Simulation summary

| Compound | Symmetry | Case | Theory | Remark | Volume [Å³ per atom] | measured |
|---|---|---|---|---|---|---|
| rhombohedral Ge5SiN8 | R-3m | uniaxially strained by -2.4% along [1-100] | DFT (PBEsol) | - | 9.5 | - |
| SnGeSSe3 | P3m1 | -1% uniaxial strain along [1-100] | PBE+D3(BJ) | - | 23.1 | - |
| CaF2-type cobalt disilicide | - | under 6 GPa | PET-OMat-S (machine-learned potential) | - | 12.5 | CoSi2 (Fm-3m) at ambient pressure: volume 12.87 Å³/atom (diffraction) |
| orthorhombic CoNi3Si8 | Pmmm | (001)-plane biaxial strain: +1.5% | PET-OMat-S (machine-learned potential) | - | 13.3 | - |
| tetragonal Na2PbZnBr6 | P4/mmm | under 1.5 GPa | DFT (PBE) | - | 34.1 | - |
| monoclinic tungsten trioxide | P21/c | (001)-plane biaxial strain: +1% | PET-OMat-S (machine-learned potential) | doubtful | 14.6 | unstrained WO3 (P21/c): volume 13.22 Å³/atom (diffraction) |
| tetragonal copper indium oxide | P4mm | - | PBE+D3(BJ) | - | 12.1 | CuInO2 (R-3m): volume 13.60 Å³/atom (diffraction) |
| ScYAl2O6 | R32 | at 3 GPa | PET-MAD-S 1.6 (machine-learned potential) | - | 9.7 | - |
| zinc-blende indium phosphide | F-43m | (110)-plane biaxial strain: +2.4% | DFT (PBE) | - | 27.2 | unstrained InP (F-43m): volume 25.41 Å³/atom (diffraction) |
| Ga2AlAs3 | Imm2 | +2% biaxial strain in the (001) plane | GFN1-xTB (tight binding) | - | 23.6 | - |
| hafnium indium carbide MAX phase | - | (0001)-plane biaxial strain: +1.5% | PET-MAD-S 1.6 (machine-learned potential) | - | 17.9 | - |
| CuAu-ordered GaAlN2 | P-4m2 | - | DFT (PBE) | - | 11.2 | - |
| monoclinic BiSbSeTe2 | Pm | - | PET-OMAD-S+D3(BJ) (machine-learned potential) | - | 29.0 | - |
| MgCdS2 | R3m | +2% biaxial strain in the (0001) plane | RPBE | - | 26.3 | - |
| AgNiCu2 | P4mm | - | SevenNet-l3i5 (machine-learned potential) | - | 13.3 | - |
| tetragonal dinickel boride | I4/mcm | - | SevenNet-l3i5 (machine-learned potential) | - | 8.7 | volume 8.82 Å³/atom (diffraction) |
| tetragonal ZrAl | P4/mmm | - | DFT (PBE) | - | 19.3 | - |
| ScPS2Te2 | C2 | - | PET-OMAD-S+D3(BJ) (machine-learned potential) | - | 25.1 | - |
| trigonal W3ReS4Se4 | P3m1 | under 4 GPa | PBE+D3(BJ) | - | 17.3 | - |
| orthorhombic indium monoselenide | Pnnm | - | MACE-MPA-0 (machine-learned potential) | doubtful: it relaxed to a cell whose proportions differ from the given one's by over 8% | 28.7 | - |
| berndtite (tin disulfide) | P-3m1 | - | r²SCAN+rVV10 | - | 23.0 | - |
| orthorhombic CaIrS2O | Cmcm | under 5 GPa | r2SCAN meta-GGA | - | 15.5 | - |
| Th2S3-type titanium(III) oxide | Pnma | - | DFT (PBE) | - | 9.2 | Ti2O3 (R-3c): volume 10.53 Å³/atom (diffraction) |
| trigonal PbPtS4 | P-3m1 | - | PBE+D3(BJ) | - | 20.1 | - |
| tetragonal SnSi3 | P-4m2 | - | PET-MAD-S 1.6 (machine-learned potential) | - | 23.5 | - |
| Cu2GaAlTe4 | I-4 | - | DFT (PBE) | - | 28.2 | - |
| orthorhombic Ca2ZrGeO6 | Amm2 | - | DFT (PBEsol) | - | 12.8 | - |
| rutile (titanium dioxide) | - | - | DFT (PBE) | - | 10.7 | volume 10.38 Å³/atom (diffraction) |
| PbSrHf2O6 | P4/mmm | at 12 GPa | DFT (PBE) | - | 13.3 | - |
| B2 MgY | Pm-3m | - | revPBE | - | 28.2 | volume 27.65 Å³/atom (diffraction) |
| trigonal AuGaSe2 | P3m1 | - | PET-OMat-S (machine-learned potential) | - | 26.4 | - |
| trigonal PbSnP2 | P3m1 | - | RPBE+D3 | - | 31.9 | - |